DFT results

compound  space group  case  experiment  theory  remark  volume [A^3/atom]
AlB2N3  Cm  at 4.5 GPa  -  rev-vdW-DF2  -  8.7
Hf8NiCu3  P4/mmm  -  -  r²SCAN  -  18.2
SeTeZr  P3m1  biaxial ε∥ = -1.2%, (0001) plane  -  r2SCAN+rVV10  -  27.8
Si5Ge3C2  Cm  at 9 GPa  -  GGA-PBEsol  -  15.3
Pt2CuAl  P2/m  -  -  OFR2  -  14.0
MnNiGe  P63/mmc  -  -  r²SCAN  doubtful  13.1
CSi7Sn4  Pm  -  -  r²SCAN  -  22.4
Ir5MoRuTi  Pmm2  -  -  GGA-PBEsol  -  14.1
PbSe3SnZn  I4mm  -  -  r²SCAN  -  26.3
Hf9Ni11  I4/m  at 2 GPa  -  PET-OMAD-S (machine-learned potential)  -  15.0
B2Ta3  P4/mbm  ε_[100] = +1%, uniaxial  -  MACE-MPA-0 (machine-learned potential)  -  12.8
HfLaNO2  Pmma  -  -  GGA-PBEsol  -  13.8
ilmenite-type zinc metagermanate  R-3  biaxial ε∥ = -0.75%, (11-20) plane  -  GGA-PBEsol  -  9.8
BiPS6Sn  R3  -  -  r²SCAN  -  22.6
Pt2Cu3Al5  P4/mmm  +3.6% uniaxial strain along [110]  -  r²SCAN  -  13.8
K2UO4  I4/mmm  -  volume 17.62 Å³/atom (diffraction)  rVV10+U  -  18.2
As2Cu2GaHf2Si  P-4m2  -  -  mBEEF  -  15.6
BeTe  F-43m  -  -  PET-MAD-S 1.6 (machine-learned potential)  -  22.7
Hf2N2O  C2/m  -  -  GGA-PBEsol  -  11.6
Li2NbO3  Immm  -  -  GGA-PBEsol  -  9.0
Al3As6Ga2In  P3m1  ε_[11-20] = +0.8%, uniaxial  -  r²SCAN  -  23.8
BeHg4S5  R3m  -  -  GGA-PBEsol  -  23.1
WNi2Si2  I4/mmm  -  -  SevenNet-0 (machine-learned potential)  -  12.4
C7H13Cl2N  P212121  at 1 GPa  C7H13Cl2N (P212121) at ambient pressure: volume 9.96 Å³/atom (293 K, diffraction)  r2SCAN+D3(BJ)-ATM  -  8.7